Benchmark for NaFeS2 (I222)

Volume: calculated: r2SCAN 26.23 Å³/atom | experiment: 22.84 Å³/atom (diffraction)